DFT results

With SevenNet-l3i5 (machine-learned potential), we obtain for rutile-type cobalt(II) fluoride (biaxially strained by +0.8% in the (001) plane) an average volume per atom of 12.3 Å^3/atom. Measurements on unstrained CoF2 (P42/mnm) find a volume of 11.69 Å³/atom (diffraction).
With DFT-PBE, we obtain for rhombohedral C1 Li4 Te1 Tl2 (R-3m, no. 166) an average volume per atom of 19.8 Å^3/atom.
With DFT-PBE, we obtain for hexagonal tungsten carbide (biaxially strained by -1% in the (0001) plane) a lattice parameter a of 2.895 Å, a c lattice constant of 2.860 Å, a density of 15.66 g/cm³, a mean distance to the closest neighbouring atom of 2.200 Å, a shortest bond length from W to its first coordination sphere of 2.200 Å and a distance from W to its farthest first-shell neighbor of 2.200 Å. When unstrained WC (P-6m2) is measured, a = 2.906, c = 2.836 Å (298 K, grains in Co-bonded hard alloy, nitrided, X-ray diffraction). When unstrained WC (hexagonal, P-6m2) is measured, the density is 15.5 g/cm³.
Calculations on tetragonal Al1 Ga1 Mg1 Se4 (I-4, no. 82) (4 GPa) with r2SCAN+D4 (remark: doubtful) yield an electron effective mass m* of 0.92 m_e.